Calculated properties

InGeP (P3m1) by hybrid DFT (HSE06) => computed band gap 0.75 eV
CoIrZr2 (P4/mmm, #123) by DFT (PBEsol) => density 10.80 g/cm³, mean distance to the nearest neighbour 2.789 Å, lattice constant a 4.479 Å, lattice constant c 3.324 Å, mean distance from the Zr site to its 8 nearest neighbours 2.789 Å
SrMgF4 (I41/a) by SevenNet-l3i5 (machine-learned potential) => elastic constant C44 18.88 GPa, Poisson's ratio (Hill average) 0.393, longitudinal speed of sound in a polycrystal 4.681 km/s, transverse speed of sound in a polycrystal 1.963 km/s, elastic Debye temperature 269.4 K
Li2ThBi2 (P-3m1) by TM => volume 27.5 Å³/atom
Hg3MgSe4 (Amm2, #38) by DFT (r2SCAN) => volume 28.8 Å³/atom
CuGeP2 (Pmm2) by DFT (r2SCAN) => volume 18.5 Å³/atom
ClF6K (R-3m, #166), +1.6% (11-20) biaxial strain by BLYP+D3 (remark: doubtful) => mean electron mass 1.54 m_e
Sc3TaCo4 (P4/mmm), +2% biaxial strain in the (001) plane by MACE-MPA-0 (machine-learned potential) => volume 15.4 Å³/atom
Cl6KRbTi (I-4, #82) by DFT (PBEsol) (remark: without LO-TO splitting) => top optical phonon 330 cm-1
LaF3 (Pmmn) by DFT (PBEsol) (remark: doubtful) => hole mass (harmonic mean over directions) 2.094 m_e
H2Mn2O3 (P-3m1, #164) by MS-B86bl (remark: not the ground state) => net moment 1.43 μB/atom
cotunnite (PbCl2) (Pnma), +0.75% shear strain between [010] and [100] by PET-OMAD-S (machine-learned potential) => energy relative to the unstrained cell 0.093 meV/atom, shear stress 0.155 GPa
C2H6Cl5SeTa (Cmc21, #36) by HSE06+D3(BJ) => computed smallest direct gap 3.246 eV
Co6Mo7 (R-3m, #166), +1.5% [1-100] uniaxial strain by hybrid DFT (HSE06) => density of states within about 0.4 eV of the Fermi level 0.578 states/eV per atom, energy relative to the unstrained cell 2.525 meV/atom, uniaxial stress, positive in tension 3.758 GPa
Mg4Sn3 (Immm, #71), at 1.5 GPa by DFT (r2SCAN) => density 4.754 g/cm³, mean distance to the nearest neighbour 3.099 Å, change in volume -2.840 %
CaLaCo2Si4 (Amm2) by hybrid DFT (HSE06) => density of states within about 0.2 eV of the Fermi level 0.396 states/eV per atom
C5H3I2N (Fmm2, #42), at 2 GPa by HSE06+D3 => lattice constant a 6.439 Å, lattice constant b 16.57 Å, lattice constant c 6.011 Å, density 3.428 g/cm³, mean distance to the nearest neighbour 1.329 Å, shortest distance from I to its first shell of neighbours 2.090 Å; vs measured: C5H3I2N (Fmm2): a = 6.804, b = 17.011, c = 6.196 Å (148 K, diffraction, on the paper's own axes)
C18H14O2Se2 (P-1, #2), at 4 GPa by HSEsol => computed smallest direct gap 1.276 eV
AuIn (Pnma, #62), +2.4% [100] uniaxial strain by DFT (r2SCAN) => lattice constant a 7.021 Å, lattice constant b 3.862 Å, lattice constant c 6.294 Å, density 12.13 g/cm³, mean distance to the nearest neighbour 2.814 Å, shortest distance from Au to its first shell of neighbours 2.814 Å
D022 Pt3V, -2% [001] uniaxial strain by DFT (r2SCAN) => mean transverse strain 0.707 %
C7H3ClN2O2 (P-1, #2), at 6 GPa by rVV10 (remark: doubtful) => hole mass (harmonic mean over directions) 3.251 m_e
CGe2Si11 (Imm2, #44) by DFT (PBEsol) => volume 18.7 Å³/atom
MgPb4S4Se4Sn2Zn (Pm, #6), at 2 GPa by DFT (PBEsol) => longest distance from Se to its first shell of neighbours 3.058 Å, change in volume -4.168 %
Mg2ZnO3 (I4/mmm), -1% biaxial strain in the (100) plane by MACE-MPA-0 (machine-learned potential) => volume 9.7 Å³/atom
RbK3I4 (Cmmm), on the lattice of RbTl3I4 by DSH => computed band gap 6.46 eV
La2Pd4Ru3 (Fmmm, #69) by hybrid DFT (HSE06) => computed band gap 0.00 eV
MoPdTaTi (P4mm, #99) by DFT (r2SCAN) => volume 16.2 Å³/atom
Li3MgO (Pm-3m) by DFT (r2SCAN) => energy of formation -0.79 eV/atom
GeHfRu (Ima2, #46) by HSEsol => computed band gap 0.00 eV
O3PbSr (R-3c, #167) by HISS => computed band gap 1.76 eV; vs measured: O3PbSr (Pnma): band gap 1.76 eV (optical)
AlGaTa2O8 (Cm) by HSE06+BSE => binding energy of the lowest direct exciton 1.367 eV, energy of the lowest bright exciton 4.885 eV, refractive index at 589 nm with excitons 1.993
Te3Zr (P4/mmm, #123) by DFT (r2SCAN) => energy of formation -0.14 eV/atom